Simulation summary

hexagonal BAs (space group P63/mmc); rev-vdW-DF2; crystallographic density Dx: 3.863 g cm⁻³; mean nearest-neighbour (NN) spacing: 1.958 Å; lattice parameter a: 3.392 Å; ⟨dNN⟩ (As site, 3-fold coordination): 1.958 Å; vs measured: BAs (F-43m): density 5.22 g/cm³
Pb3CdTe4 (space group I4/mmm); PET-OMat-S (machine-learned potential); maximum zone-centre phonon frequency ω_max of the modelled cell: 110.9 cm⁻¹; relative energy E_rel (reference: P4/mmm ordering): -0.368 meV per atom
hexagonal ZnTe (space group P63mc); DFT (PBE); computed direct gap Eg,dir: 1.072 eV; vs measured: ZnTe (cubic, F-43m): band gap 2.26 eV (300 K)
wurtzite AlSb (space group P63mc), +4.5% shear strain between [11-20] and [0001]; HSE06@PBE; computed direct gap Eg,dir: 1.429 eV; vs measured: unstrained AlSb (F-43m): smallest direct gap 2.22 eV (300 K, optical)
SrCu2O3 (space group Cmmm); DFT (r2SCAN); D(E) averaged from about 0.2 eV below to about 0.2 eV above EF: 0.304 states/eV per atom
cubic NaBiTi2O6 (space group Fm-3m); LAK; computed Eg: 2.22 eV; vs measured: Bi0.5Na0.5TiO3 (rhombohedral perovskite, R3c): band gap 3.07 eV (powder, UV-vis absorption)
orthorhombic Na2FBr (space group Pmmn), -1.6% biaxial strain in the (100) plane; DFT (PBE); strain energy per atom: 2.105 meV per atom; mean in-plane stress (negative in compression): -0.930 GPa
BaB6 (space group Pm-3m); DFT (PBEsol); K0: 151 GPa
tetragonal MnCl2 (space group P42/nmc); PBE0 (remark: not the ground state); magnetic moment: 1.67 μB/atom
MoNb2N3 (space group C2/m); DFT (PBEsol); volume per atom: 10.4 Å3/atom
galena (PbS) (space group Fm-3m), +2.4% shear strain between [001] and [110]; GW (G0W0 from PBE); computed direct gap Eg,dir: 0.766 eV; vs measured: unstrained PbS (rocksalt, Fm-3m): smallest direct gap 0.41 eV (300 K)
trigonal Al2YScO6 (space group P3m1); MACE-MPA-0 (machine-learned potential) (remark: without LO-TO splitting); highest optical phonon frequency at Γ: 660 cm⁻¹
Sr2AlBiO6 (space group P4/mmm); DFT (PBEsol); lowest Γ-point phonon frequency excluding acoustic modes (imaginary reported as negative): -153.4 cm⁻¹
trigonal NbMo7N8 (space group P3m1); PET-OMat-S (machine-learned potential); ΔHf: -0.55 eV atom⁻¹
Ni (space group Fm-3m); DFT-LDA; magnetic moment: 0.58 μB/atom; vs measured: saturation moment per atom 0.6 μB (fcc)
monoclinic HfWO5 (space group Pm), +3% biaxial strain in the (100) plane, other dimensions held; CHGNet 0.3.0 (machine-learned potential); strain energy per atom: 28.00 meV per atom; mean in-plane stress (negative in compression): 10.08 GPa